Computed values

formula	space group	system	measured	theory	remark	result
CrF	Pnma	-	-	r2SCAN+U	-	computed bandgap 0.27 eV
MnGeS<sub>3</sub>	C222, No. 21	-	-	r2SCAN+rVV10	-	formation energy from the elements -0.66 eV per atom
(110)-oriented VW surface	Pm-3m, No. 221	-	-	DFT (r2SCAN)	-	surface energy γ 3.14 J/m^2
holmium oxide chloride	R-3m, No. 166	-	-	r2SCAN+rVV10	-	B<sub>0</sub> 45 GPa
NbV4Ga3	Im-3m	-	-	DFT (r2SCAN)	-	density ρ 7.04 g/cm³; E<sub>compound</sub> − E<sub>competing</sub> phases 71 meV/atom; cohesive energy (E<sub>coh</sub>) 4.46 eV per atom; total DOS at the Fermi energy 0.79 per eV per atom
Nb<sub>5</sub>Fe<sub>4</sub>Pd	C2/m, No. 12	-	-	DFT (r2SCAN)	-	direction-averaged CLTE at room temperature (full QHA with r2SCAN) 7.5 10⁻⁶/K; r²SCAN fraction of the positive part of CTE(300 K) compensated by modes with γ<sub>i</sub> < 0 0.00 %
Ti<sub>3</sub>W<sub>4</sub>B<sub>8</sub>	P4<sub>2</sub>mc, No. 105	-	-	DFT-PBEsol	-	cell volume per atom 9.8 Å³/atom
Mg<sub>2</sub>CoO<sub>4</sub>	Cmmm, No. 65	-	-	r2SCAN+U	-	largest local moment 1.04 μ_B; saturation magnetization 0.00 T; energy advantage of parallel spin alignment over the best alternative arrangement -7 meV per magnetic atom
MgMn<sub>2</sub>Rh<sub>2</sub>P<sub>4</sub>	Cmcm, No. 63	-	-	r2SCAN+rVV10	the magnetic order is undecided	largest local moment 3.94 μ_B; saturation magnetization 0.37 T; magnitude of the spin polarisation of the Fermi-level density of states 52 %; energy advantage of parallel spin alignment over the best alternative arrangement -6 meV per magnetic atom
Au<sub>2</sub>RuS<sub>8</sub>	P-1, No. 2	-	-	optB86b-vdW	-	cell volume per atom 18.5 Å³/atom
AgNOF<sub>4</sub>	P4/ncc, No. 130	-	-	DFT (r2SCAN)	-	cell volume per atom 14.4 Å³/atom
aluminium orthophosphate	P4<sub>2</sub>/m, No. 84	-	AlPO4 (berlinite, P3121): shear modulus 33 GPa (single crystal, 298 K, isotropic average)	r2SCAN+rVV10	-	shear modulus of elasticity 20 GPa; E 52 GPa
NiCo5O12	C2/m	-	-	r2SCAN+U+rVV10	-	B<sub>0</sub> 81 GPa
tin antimonide	P6<sub>3</sub>/mmc, No. 194	-	SnSb (Fm-3m): volume 28.79 Å³/atom (diffraction)	the learned potential PET-MAD, at its own relaxed structure and not DFT's	-	MLIP-relaxed volume 29.37 Å³/atom; formation energy from a machine learning potential at its own optimized geometries 0.100 eV per atom; energy relative to competing phases from a machine-learning potential at its own optimized geometries 100 meV/atom
thallium antimony disulfide	R-3m, No. 166	-	TlSbS2 (weissbergite, P-1): density 5.79 g/cm³	r2SCAN+rVV10	-	density ρ 6.36 g/cm³; cohesive energy (E<sub>coh</sub>) 3.20 eV per atom
In2AlN2	P1	-	-	DFT (r2SCAN)	-	cell volume per atom 15.5 Å³/atom
chalcopyrite LiInS2	I-42d	(110) surface	-	r2SCAN+rVV10	-	surface energy γ 0.68 J/m^2
La<sub>3</sub>AuO<sub>6</sub>	P2<sub>1</sub>/c, No. 14	-	-	DFT (r2SCAN)	-	density ρ 7.02 g/cm³; E<sub>compound</sub> − E<sub>competing</sub> phases 127 meV/atom; cohesive energy (E<sub>coh</sub>) 6.00 eV per atom
Zr4MnRh3	Im-3m	-	-	DFT (r2SCAN)	-	density ρ 8.76 g/cm³; E<sub>compound</sub> − E<sub>competing</sub> phases 94 meV/atom; cohesive energy (E<sub>coh</sub>) 5.88 eV per atom; total DOS at the Fermi energy 0.60 per eV per atom
Ni<sub>3</sub>Ga<sub>2</sub>Ge	Pnma, No. 62	-	-	DFT (r2SCAN)	-	cell volume per atom 13.2 Å³/atom
MgBe<sub>2</sub>H<sub>6</sub>	C2/c, No. 15	-	-	r2SCANh	-	computed bandgap 6.16 eV
LiHg<sub>4</sub>SbTe<sub>3</sub>	P-43m, No. 215	-	-	r2SCAN+rVV10	-	B<sub>0</sub> 41 GPa
CuIn<sub>3</sub>Te<sub>5</sub>	C2, No. 5	-	CuIn3Te5 (sphalerite, F-43m): density 5.94 g/cm³ (directly measured, not X-ray)	r2SCAN+rVV10	-	density ρ 5.85 g/cm³; E<sub>compound</sub> − E<sub>competing</sub> phases 4 meV/atom; cohesive energy (E<sub>coh</sub>) 3.12 eV per atom
La<sub>4</sub>O<sub>5</sub>	R-3m, No. 166	-	-	DFT (r2SCAN)	-	largest local moment 0.11 μ_B; saturation magnetization 0.00 T